When unstrained InGaO3 (P63/mmc) is measured, the volume is 11.42 Å³/atom (diffraction). Calculations on InGaO3 (R3c) (+1.6% uniaxial strain along [11-20]) with DFT (r2SCAN) yield a volume of 11.1 Å3/atom. Calculations on TaSiCSn (Pmm2) (-0.8% biaxial strain in the (001) plane) with DFT (PBE) (remark: doubtful) yield a strain-induced change in total energy of 1.454 meV/atom. Experiment gives unstrained SiC (phase not stated) an electron mass of 0.6 m_e. With DFT (PBEsol), we obtain for 10H-SiC (P3m1) (+2% uniaxial strain along [0001], other dimensions held) a conduction-band effective mass of 0.49 m₀. With PET-OMAD-S (machine-learned potential), we obtain for Ti3Nb2Al3 (P63/mcm) a formation energy per atom of -0.20 eV atom⁻¹. With DFT (PBEsol), we obtain for Chevrel-phase BaMo6S8 ((0001) in-plane biaxial strain of -1.6%) (remark: doubtful) an electronic DOS in a window of about ±0.4 eV centered on the Fermi energy of 0.458 states/eV per atom. Measurements on Pt (Fm-3m) find a shear modulus of 61 GPa (polycrystal, 291 K, pure, cast), a Young's modulus of 168 GPa (293 K), a C11 of 346.7 GPa (single crystal, 300 K) and a C12 of 250.7 GPa (cubic, single crystal). Calculations on Pt (Fm-3m, No. 225) with DFT (PBEsol) yield an electronic DOS in a window of about ±0.2 eV centered on the Fermi energy of 1.786 states/eV per atom, an average electron speed at the Fermi level of 4.309 10⁵ m/s, a G_Hill of 68.42 GPa, a VRH Young's modulus of 190.3 GPa, an elastic tensor component C11 of 361.6 GPa and an elastic tensor component C12 of 255.4 GPa. Calculations on a 2D sheet of NbReS4 with DFT (PBE) yield an ionization energy of 5.72 eV. Calculations on CoNi3Si8 (R-3m) (+2% uniaxial strain along [100]) with r2SCAN+rVV10 yield a volume of 12.8 Å3/atom. Calculations on Ga2AlAs3 (P3m1, No. 156) ((10-10) in-plane biaxial strain of -2.4%) with DFT (PBE) (remark: without LO-TO splitting) yield a top zone-centre optical mode of 371 cm-1. Experiment gives unstrained BaFe2P2 (I4/mmm) a volume of 18.35 Å³/atom (diffraction). With DFT (PBEsol), we obtain for BaFe2P2 (I4/mmm, No. 139) ((100) in-plane biaxial strain of -2%) a volume of 16.9 Å3/atom. Calculations on SrYCo4C4 (F222) with PET-OMat-S (machine-learned potential) yield a volume of 11.6 Å3/atom. With DFT (PBE), we obtain for CuCo2Ge2 (Pmma, No. 51) ((100) in-plane biaxial strain of -1.6%) a volume of 12.7 Å3/atom. Calculations on Sr2AlTaO6 (P4/mmm, No. 123) (at 4 GPa) with MACE-MPA-0 (machine-learned potential) yield a volume of 12.2 Å3/atom. Calculations on LaPtSb (F-43m, No. 216) with DFT (PBEsol) yield a G_Hill of 32.99 GPa, a VRH Young's modulus of 88.87 GPa, an elastic tensor component C11 of 166.9 GPa, an elastic tensor component C12 of 61.68 GPa and an elastic tensor component C44 of 23.92 GPa. With DFT (PBEsol), we obtain for YAl3N4 (Pmmm, No. 47) a volume of 10.0 Å3/atom. Calculations on Cr3Ge (Pm-3m, No. 221) with DFT (PBE) yield an electronic DOS in a window of about ±0.2 eV centered on the Fermi energy of 1.395 states/eV per atom and an average electron speed at the Fermi level of 2.356 10⁵ m/s. Calculations on a sheet of SnPtSe4 (+2.4% biaxial strain in its plane) with DFT (PBEsol) yield an ionization energy of 5.62 eV. With DFT (PBEsol), we obtain for YLuO3 (I4/mcm, No. 140) a crystal density of 7.752 g/cc, an average nearest-neighbour interatomic distance of 2.161 Å, a cell length a of 5.720 Å, a cell length c of 8.168 Å and an avg. NN distance at the Y site (4 neighbors) of 2.398 Å. With PET-OMAD-S (machine-learned potential), we obtain for Cs2LiPb3I9 (P-3m1, No. 164) a lowest Γ-point phonon frequency excluding acoustic modes (imaginary reported as negative) of -160.7 cm-1. With DFT (r2SCAN), we obtain for a 2D sheet of Pt2SSe3 (both in-plane lattice constants changed by +1.2%) (remark: doubtful) an ionization energy of 6.25 eV. Calculations on Ti3WIrCu5 (Amm2, No. 38) (at 6 GPa) with DFT (LDA) yield an electronic DOS in a window of about ±0.2 eV centered on the Fermi energy of 0.645 states/eV per atom. Calculations on AsSbSe2Te (R3m) with GW (G₀W₀@PBEsol) (remark: doubtful: the k-points may have missed a band edge, or a crossing of bands) yield a calculated band-gap energy of 0.44 eV. With DFT (PBE), we obtain for MgZn3O4 (P3m1, No. 156) ((0001) in-plane biaxial strain of +3%) a volume of 12.7 Å3/atom. Calculations on BaPbZr2O6 (I-42m, No. 121) with DFT (r2SCAN) (remark: doubtful) yield a conduction-band effective mass of 0.49 m₀. With DFT (PBEsol), we obtain for orthorhombic perovskite BaTiO3 (-0.75% strain applied along the [001] axis) a first-shell O bond distance (max.) of 1.992 Å and a strain averaged over the two transverse directions of 0.102 %. Calculations on Ga4PAs3 (R3m, No. 160) with DFT (PBE) yield a volume of 23.0 Å3/atom. Calculations on Zn3SeTe2 (Cmc2_1, No. 36) ((001) in-plane biaxial strain of +4.5%) with DFT (PBE) yield a volume of 29.1 Å3/atom. Calculations on rhombohedral Bi (R-3m) (-1.5% biaxial strain in the (0001) plane) with DFT (r2SCAN) yield an electronic DOS in a window of about ±0.2 eV centered on the Fermi energy of 0.089 states/eV per atom, a strain-induced change in total energy of 3.288 meV/atom and a direction-averaged in-plane stress σ_ip (positive for tension) of -0.940 GPa. Calculations on Li2TaNbO6 (P4/m, No. 83) with HSE06@PBE yield a calculated band-gap energy of 3.86 eV. With DFT (r2SCAN), we obtain for Sr2HfTiO6 (Amm2, No. 38) ((001) in-plane biaxial strain of +0.75%) a volume of 13.2 Å3/atom. With DFT (PBE), we obtain for MnFe2CoNi8 (Pmm2) (+0.8% biaxial strain in the (010) plane) a calculated band-gap energy of 0.00 eV. With revPBE, we obtain for MgPbSe2 (P3m1, No. 156) a harmonic mean of the directional hole effective masses of 0.610 m₀.